Simulation summary

At the hybrid DFT (HSE06) level, TiGeO4 (P3121) shows a computed band gap of 6.33 eV. According to hybrid DFT (HSE06), LiTcO₂F₄ (P4̄2₁m) has a computed band gap of 4.18 eV. At the hybrid DFT (HSE06) level, Cu₂₁Mn₃Si₃O₁₂(PO₄)₅ (P1) shows a computed band gap of 1.78 eV. At the hybrid DFT (HSE06) level, GaAl₅O₉ (C2/m) shows a computed band gap of 5.87 eV. According to hybrid DFT (HSE06), KTlBr₄ (I4mm) has a computed band gap of 2.43 eV. At the DFT (r2SCAN) level, Ni₈Zn₂Si₁₄H (Imm2) (NSP calculation) shows a computed band gap of 0.00 eV. According to hybrid DFT (HSE06), BaLaAlO₄ (Pnma) has a computed band gap of 4.30 eV. According to DFT (r2SCAN), RbCaAu₂As₂ (P6̄m2) has a computed band gap of 0.00 eV. At the G0W0 with spin-orbit coupling level, Sc2SnS4 (Pnma) shows a computed band gap of 1.96 eV. At the hybrid DFT (HSE06) level, Cu₅Sc₃In₂O₁₀ (C2/m) shows a computed band gap of 2.99 eV. According to hybrid DFT (HSE06), Bi₁₆MoSb₁₅Te₄₇I (Cm) has a computed band gap of 0.00 eV. According to r2SCAN+D4, V₆MoSe₁₄ (Cm) has a computed band gap of 0.00 eV. At the r2SCAN+rVV10 level, RuOsTe₄ (P2₁2₁2₁) shows a computed band gap of 0.68 eV. According to hybrid DFT (HSE06), hexaindium heptasulfide (P2₁/m) has a computed band gap of 0.92 eV. Measurements on it find a band gap of 0.64 eV (single crystal, electrical conductivity and Hall coefficient against temperature). According to hybrid DFT (HSE06), LiAgZnGaAlS5 (P21) has a computed band gap of 3.38 eV. At the hybrid DFT (HSE06) level, Ac₂FeAlO₆ (Fm3̄m) shows a computed band gap of 3.59 eV. According to DFT (r2SCAN), Ba4Zr4Al14Te (P-3m1) has a computed band gap of 0.00 eV. According to hybrid DFT (HSE06), Zn₃CrN₄ (Pmn2₁) has a computed band gap of 2.22 eV. According to DFT (r2SCAN), Nb4C3 (Cmmm) has a computed band gap of 0.00 eV. At the hybrid DFT (HSE06) level, Ba₁₁Bi₄Te₅ (Cc) shows a computed band gap of 1.61 eV. According to DD-RSH-CAM with spin-orbit coupling, Cu₂Ta₄O₁₁ (C2/c) has a computed band gap of 3.40 eV. At the hybrid DFT (HSE06) level, Ba₂Sr(O₂)₃ (C2/m) shows a computed band gap of 3.96 eV. According to hybrid DFT (HSE06), RbB₄CN₃ (Pccn) has a computed band gap of 1.89 eV. According to vdW-DF-cx, W₄As₃S₈ (P3̄) has a computed band gap of 0.72 eV.